Within r2SCAN-L, ZrTe (P4/nmm, No. 129) (remark: doubtful: it relaxed to a cell whose proportions differ from the given one's by over 8%) is found to have a volume of 26 Å^3/atom. In the lab, ZrTe (P-6m2) shows a volume of 23.68 Å³/atom (diffraction).